Computed values

Compound  Symmetry  System  Method  Remark  Result  experiment
trigonal Se  P3121  -2% biaxial strain in the (0001) plane  HSE06+D3(BJ)  -  calculated smallest direct gap 1.599 eV  unstrained Se (P3221): smallest direct gap 1.95 eV (at an unstated temperature)
Pd2P4S11O  P2  -  MACE-MPA-0 (machine-learned potential)  -  elastic Debye temperature 228.6 K  -
RbLiCdO2  P3m1  -  GGA-PBEsol  -  lowest optical phonon at the zone centre (negative if imaginary) 73.88 cm⁻¹  -
AlB2-type titanium diboride  -  +1.2% biaxial strain parallel to (10-10)  r²SCAN  without LO-TO splitting  top optical phonon 893 cm-1  -